Crystal & Symmetry & System & expt. & Method & Remark & Result \\
\hline
TiRh & P-6m2, #187 & - & - & GGA-PBEsol & - & density of states within about 0.2 eV of the Fermi energy 1.454 states/eV per atom; avg. Fermi velocity v_F 2.664 10⁵ m/s \\
(11-20) In2PSb surface & R3m, #160 & 8.8 Å film & - & PW91 & - & electron affinity χ 3.86 eV \\
ScInO3 & P6_3/mmc, #194 & neutral Sc-on-In antisite, 30-atom cell, from the pure elements & - & GGA-PBE & - & E_form -4.53 eV \\
In & Cmce & (001) surface, 10.1 Å film & In (I4/mmm): work function 4.12 eV & PBE+D3(BJ) & - & work function φ 3.83 eV \\
TaRuNiAl & P4mm & - & - & PET-OMat-S (machine-learned potential) & - & lowest Γ-point phonon frequency excluding acoustic modes (imaginary reported as negative) 131.9 cm-1 \\
Cd4S3O & P-43m, #215 & - & - & SevenNet-l3i5 (machine-learned potential) & - & polycrystalline transverse sound velocity 1.735 km s⁻¹; Debye characteristic temperature from elastic data 203.4 K \\
YInGaAlN4 & Cm, #8 & - & - & PET-OMAD-S (machine-learned potential) & - & polycrystalline transverse sound velocity 2.915 km s⁻¹; Debye characteristic temperature from elastic data 407.7 K \\
GaS & P-6m2 & sheet, 3 layers & GaS (P63/mmc): ionisation energy 6.5 eV & PBE+D4 & - & ionization energy 5.80 eV \\
In5GaSe6 & - & 2D sheet & - & PET-OMAD-S (machine-learned potential) & - & E_mix (reference: GaSe and InSe sheets of the same type) 3.567 meV per atom \\
Sb4S3Te3 & - & neutral Sb vacancy defect (next to 5 S and 1 Te) in a sheet, 20-atom cell, from the pure elements & - & r2SCAN+SOC & doubtful: it includes the strain energy of another functional's geometry & E_form 1.15 eV \\
rock-salt cadmium(II) selenide & - & - & CdSe (P63mc): shear modulus 15.3 GPa, Young's modulus 42.17 GPa (polycrystal, 295 K, from pulse-echo speeds of sound), Poisson's ratio 0.37 & PET-OMAD-S (machine-learned potential) & - & Hill shear modulus 30.33 GPa; Hill-averaged Young's modulus 78.92 GPa; elastic stiffness constant C11 123.9 GPa; elastic stiffness constant C12 37.20 GPa; elastic stiffness constant C44 23.80 GPa; ν_H 0.301 \\
K2Pt4Se3S3 & Cm & - & - & GGA-PBE & - & unit cell dimension a 12.73 Å; lattice constant b 7.340 Å; c-axis lattice parameter 7.765 Å \\
YCu & Pm-3m & (110) surface, 9.7 Å film & - & LDA & - & density of states within about 0.2 eV of the Fermi energy 0.831 states/eV per atom \\
(100) Cu2CdTiS4 surface & I-42m, #121 & 13.6 Å film & - & GGA-PBEsol & - & specific surface energy 0.77 J/m² \\
Li4MgZnSiGeO8 & Pm, #6 & - & - & SevenNet-0 (machine-learned potential) & - & heat of formation -2.27 eV atom⁻¹ \\
MgZnSn4O10 & Amm2, #38 & N incorporated on the O sublattice (next to 3 Sn and 1 Zn), 5% N & - & r²SCAN & - & total magnetic moment per cell 1 Bohr magnetons; largest local spin magnetic moment μ_spin 0.574 Bohr magnetons \\